DFT results

Compound	Symmetry	Case	Functional	Remark	Result	experiment
Ga2Al5P5As2	Cm	-	r2SCAN	-	formation energy -0.65 eV/atom	-
barium metavanadate (BaV2O6)	#21	-	HSE06	-	calculated largest energy gap near the Fermi level 4.326 eV; calculated highest occupied to lowest unoccupied eigenvalue gap 4.326 eV	-
Mg4Cu5Zn	P4/mmm	(110) surface, 6.5 Å film	PBEsol	-	WF 4.11 eV	-
rubidium potassium magnesium hydride (RbKMgH4)	#107	neutral Rb antisite on the K site, 63 atoms per supercell, pure elements as reference	vdW-DF-cx	doubtful: it includes the strain energy of another functional's geometry	E_f -0.03 eV	-
Pt2Cu	R-3m	(0001) surface, 13.2 Å film	HSE06	-	calculated electronic band gap 0.00 eV	-
cadmium cyanamide (CdCN2)	#166	substitutional Ir on the Cd site, 1 out of 8	r2SCAN	doubtful: the moment doesn't fit the electron count, so bands are partly filled on this k-mesh	net spin magnetic moment per cell 0.704 Bohr magnetons; max. atomic spin moment ms 0.200 Bohr magnetons	-
Ge1 Si3	#6	neutral Si vacancy defect (site 10 of 12), germanium-rich, 32 atoms/cell	MACE-MPA-0 (machine-learned potential)	-	E_f 2.38 eV	-
cristobalite-type germanium dioxide	#92	substitutional Sc on the Ge site, 1 out of 8	r2SCAN	-	net spin magnetic moment per cell 1 Bohr magnetons; max. atomic spin moment ms 0.432 Bohr magnetons	-
strontium manganese palladium arsenide (SrMnPdAs2)	#119	-	optB86b-vdW	-	density of states N(E) averaged over approximately EF ± 0.2 eV 0.546 states/eV per atom; DOS spin polarization near EF 14.53 %; max. atomic spin moment ms 3.231 Bohr magnetons	-
Ca4PtAu intermetallic	#123	(101) surface, 12.1 Å slab	HSE06	-	calculated electronic band gap 0.00 eV	-
antifluorite beryllium carbide	-	-	AFQMC	-	B0 209 GPa	-
Ba3CaMg2	P4/mmm	(110) surface, 9.0 Å film	PBEsol	-	density of states N(E) averaged over approximately EF ± 0.2 eV 1.449 states/eV per atom	-
EuCoRuSi2	I-4m2	-	r2SCAN	-	total magnetic moment per atom 1.37 μ_B/atom	-
wurtzite magnesium selenide	#186	substitutional Sn on the Se site, 1 out of 24	mBEEF	doubtful: the run may have ended in a false, metastable or unconverged electronic or spin state	calculated highest occupied to lowest unoccupied eigenvalue gap 0.000 eV	-
chromium gold selenide (CrAuSe4)	#10	-	r2SCAN	-	lattice parameter a 5.087 Å; b 3.715 Å; cell length c 7.200 Å	-
tantalum molybdenum carbide (TaMoC2)	#143	substitutional Zr on the Ta site (site 1 of 3), 1 out of 9	WC	doubtful: it includes the strain energy of another functional's geometry	substitution energy E_sub 0.63 eV	-
Na2 O6 Te1 Zr1(11-20) surface	#148	11.1 Å slab	PBEsol	-	surface energy 1.30 J m⁻²	-
As1 In7 P6	#44	-	PBEsol+D3(BJ)	-	calculated largest energy gap near the Fermi level 0.420 eV; calculated highest occupied to lowest unoccupied eigenvalue gap 0.420 eV	-
Ti3Ir2CoGa2Al	Amm2	-	MACE-MPA-0 (machine-learned potential)	-	formation energy -0.74 eV/atom	-
AgCuSn	F-43m	(110) surface, 4.3 Å film	PET-MAD-S 1.6 (machine-learned potential)	-	surface energy 0.89 J m⁻²	-
barium hafnium iron oxide (Ba3HfFe2O9)	#164	neutral Fe vacancy defect, supercell of 30 atoms	PBEsol+DMFT	-	largest local d moment surviving at long times in the paramagnet 3.049 Bohr magnetons; instantaneous d-shell moment (maximum over sites) 3.295 Bohr magnetons	-
Br4 Cl2 Mn1 Tl2	#139	neutral Cl self-interstitial, supercell of 36 atoms	r2SCAN	-	maximum host-atom displacement 0.229 Å	-
barium bismuth niobium oxide (Ba2BiNbO6)	#15	-	PBEsol	-	calculated largest energy gap near the Fermi level 2.186 eV; calculated highest occupied to lowest unoccupied eigenvalue gap 2.186 eV	Ba2BiNbO6 (double perovskite, R-3): band gap 2.8 eV (film, 300 K, UV-vis-NIR absorption)
Y4Pt4GaSn intermetallic	#83	-	r2SCAN	-	crystallographic density Dx 10.20 g cm⁻³; average distance from each atom to its closest neighbor 2.844 Å; lattice parameter a 7.611 Å; cell length c 3.723 Å; Sn–neighbour distance averaged over the 14 closest atoms 3.351 Å; Ga–neighbour distance averaged over the 14 closest atoms 3.276 Å	-